First-principles data

When antifluorite potassium telluride (+2% biaxial strain in the (001) plane, other dimensions held) is calculated with PBE+D3 (remark: doubtful), the hole mass (harmonic mean over directions) is 2.458 m_e.

When hexagonal copper(II) sulfide (P6$_{3}$/mmc) is calculated with DFT-PBEsol, the density of states within about 0.2 eV of the Fermi level is 0.700 states/eV per atom, the mean Fermi velocity is 4.706 10⁵ m/s, the Drude plasma energy (mean over directions) is 5.788 eV, the Drude plasma energy (in the basal plane) is 4.818 eV, the Drude plasma energy (along c) is 7.354 eV and the resistivity times mean free path, ρλ (mean over directions) is 7.755 10⁻¹⁶ Ω m².

When cubic platinum (Fm$\bar{3}$m) is calculated with DFT-r2SCAN, the electron-phonon coupling constant λ is 0.689 and the electrons' mean free path at 300 K is 5.098 nm. As measured, it has an electron–phonon coupling constant of 0.6 (empirical, from tunnelling, Tc and specific heat).

When Au2Bi (Fd-3m) is calculated with LDA (VWN), the calculated band gap is 0.0 eV. As measured, it has a band gap of 0 eV (a metal, no gap).

We ran DFT-PBEsol on NaCl-type strontium oxide (remark: without LO-TO splitting) and found that its top optical phonon is 206 cm-1. Experiment gives it a highest zone-centre phonon of 227 cm⁻¹ (infrared dielectric response).

We ran DFT-r2SCAN on trigonal Ti$_{2}$VCN$_{2}$ (P3m1) and found that its density of states within about 0.2 eV of the Fermi level is 0.440 states/eV per atom.

When B2 IrAl (Pm$\bar{3}$m) (at 2.5 GPa) is calculated with DFT-PBEsol (remark: without LO-TO splitting), the top optical phonon is 301 cm-1.

When periclase (magnesium oxide) (at 4.5 GPa) is calculated with GW (G0W0 from PBEsol), the calculated smallest direct gap is 7.514 eV. Experiment gives MgO (rock-salt, Fm-3m) at ambient pressure a band gap of 8.0 eV (approximate value).

We ran DFT-PBEsol on rock-salt TiC (Fm-3m) (at 6 GPa) and found that its density of states within about 0.2 eV of the Fermi level is 0.147 states/eV per atom, its shear modulus (Hill average) is 199.2 GPa, its Young's modulus (Hill average) is 487.0 GPa, its elastic constant C11 is 611.5 GPa, its elastic constant C12 is 132.9 GPa and its elastic constant C44 is 176.2 GPa. When TiC (Fm-3m) at ambient pressure is measured, the shear modulus is 188.51 GPa, the Young's modulus is 460 GPa (sound velocity), the C11 is 500 GPa and the C44 is 180.9 GPa (single crystal, 298 K). When TiC (cubic, Fm-3m) at ambient pressure is measured, the C12 is 113 GPa (single crystal, 298 K).

When CuAu-ordered InGaSb$_{2}$ is calculated with DFT-PBE, the volume is 33 Å³/atom.

We ran HSE06@PBE on cubic Na$_{7}$LiSe$_{4}$ (P$\bar{4}$3m) and found that its calculated band gap is 3.0 eV.

When tetragonal NbMo$_{2}$ (I4/mmm) is calculated with DFT-r2SCAN, the volume is 16 Å³/atom.